compound, symmetry, measured, functional, cell volume per atom [Å3/atom]
NiAs-type MgTe, P63/mmc, MgTe (P63mc): volume 33.00 Å³/atom (diffraction), LDA, 25.6
thallium niobium oxide Tl3NbO4, Imm2, -, PBEsol, 20.9